Crystal	Space group	System	Functional	Remark	Result	experimental value
Ba3Au2Zn2As4	P-3m1	-1.5% uniaxial strain along [1-100]	HSE06	-	volume 26.0 Å³/atom	-
Zr3Co4Ge4	Immm, orthorhombic	-1.6% isotropic strain within the (001) plane	r2SCAN+rVV10	-	density of states within about 0.4 eV of the Fermi level 0.642 states/eV per atom; energy relative to the unstrained cell 8.673 meV/atom; mean in-plane stress, positive in tension -6.214 GPa	-
Ta2NbWRu2	Cmmm, orthorhombic	-	optB86b-vdW	-	volume 16.1 Å³/atom	-
CaThBr6	C2/m, monoclinic	-	r2SCAN+D3(BJ)	-	mean distance from Br to its 2 nearest neighbours 2.866 Å	-
W2IrRh	I4/mmm	-	HSE12s	-	theoretical band gap 0.00 eV	-
AlBN2	R3m, rhombohedral	uniaxial ε_[0001] = +1.6%, ε_⊥ = 0	CHGNet 0.3.0 (machine-learned potential)	-	energy relative to the unstrained cell 3.220 meV/atom; uniaxial stress, positive in tension 8.219 GPa	-
Mg4ZnCd3In4	P-43m, cubic	-	PET-OMAD-S (machine-learned potential)	without LO-TO splitting	top optical phonon 205 cm-1	-
YNiRh	P-6m2, hexagonal	-	HISS	-	bulk modulus 125 GPa	-
CdHg5S2Se4	P1, triclinic	-	Stillinger-Weber (force field)	without LO-TO splitting	top optical phonon 344 cm-1	-
Y2SSe2	R-3m, rhombohedral	-	r2SCAN+D3(BJ)	-	volume 27.1 Å³/atom	-
B2AsSb	R3m	-	DD-RSH-CAM	-	theoretical band gap 1.28 eV	-
Li2CuAsS4	I-42m, tetragonal	-	MACE-MPA-0 (machine-learned potential)	-	energy of formation -0.59 eV/atom	-
La4Cd3Ga	R-3m, rhombohedral	-	PBEsol	-	energy of formation -0.37 eV/atom	-
MgAlGaSnAs4	I-4, tetragonal	-	r2SCAN+D3(BJ)	-	hole mass (harmonic mean over directions) 0.211 m_e; energy of mixing from MgGa2SnAs4 and MgAl2SnAs4 in the I-42m structure 1.325 meV/atom	-
Pb3MgPtTe5	R3m	-	PBEsol	without LO-TO splitting	top optical phonon 209 cm-1	-
La4Te3SeS2	Pm, monoclinic	-	r2SCAN+D3(BJ)	-	mean distance from Te to its 3 nearest neighbours 3.088 Å; mean distance from Se to its 3 nearest neighbours 2.875 Å	-
PCl3	P63, hexagonal	at 1 gigapascals	rVV10	-	volume 26.1 Å³/atom	-
Sn2Si3Ge3	Pm, monoclinic	uniaxial ε_[001] = +2%, ε_⊥ = 0	r2SCAN	-	lowest optical phonon at the zone centre (negative if imaginary) 50.61 cm⁻¹	-
V2Os	P-3m1, trigonal	-	r2SCAN	-	density of states within about 0.2 eV of the Fermi level 0.514 states/eV per atom	-
In4AlAs5	I-4, tetragonal	-	r2SCAN	without LO-TO splitting	top optical phonon 334 cm-1	-
In4NP2As	Pmm2, orthorhombic	-	HSE03	-	theoretical band gap 0.00 eV	-
KSrI3	Cmcm, orthorhombic	-	r2SCAN	-	mean electronic relative permittivity 3.166; long-wavelength refractive index (mean over directions) 1.779	-
Ga2AlBN4	P-42m, tetragonal	ε_biax = +1.5% in the (001) plane, all other strains zero	DD-r2SCANH	-	theoretical smallest direct gap 4.518 eV	-
H3OI	R3m, rhombohedral	-	r2SCAN+D3(BJ)	without LO-TO splitting	top optical phonon 2967 cm-1	-
FeB2	Pmmn, orthorhombic	-	r2SCAN	-	volume 7.6 Å³/atom	FeB2 (P6/mmm): volume = 8.12 Å³/atom (diffraction)
NaAgPtF6	P312, trigonal	-	PBEsol	-	bulk modulus 26 GPa	-
Co5Al2In	I4/mmm, tetragonal	-	PBEsol+DMFT	-	largest lasting moment of a d shell in the paramagnet 1.698 μB; largest instantaneous moment of a d shell 1.909 μB; mass enhancement of the quasiparticles 4.453	-
Mg2IrCu3	R-3m, rhombohedral	-	r2SCAN	-	resistivity from phonons at 300 K (in the basal plane) 12.67 μΩ cm; resistivity from phonons at 300 K (along c) 17.22 μΩ cm; electron-phonon coupling constant λ 0.269; electrons' mean free path at 300 K 9.470 nm	-
A15 Mo3Pt	Pm-3n, cubic	-	r2SCAN-L	-	density of states within about 0.4 eV of the Fermi level 1.060 states/eV per atom	-
LaCuAl3	I4mm, tetragonal	-	r2SCAN	-	lowest optical phonon at the zone centre (negative if imaginary) 109.8 cm⁻¹	-
zinc-blende GaSb	F-43m	+0.8% biaxial strain in the (111) plane	r2SCAN	-	energy relative to the unstrained cell 1.414 meV/atom; mean in-plane stress, positive in tension 0.966 GPa	-
ZrNbSn	I4/mmm, tetragonal	+2% isotropic strain within the (110) plane	LDA	-	theoretical band gap 0.00 eV	-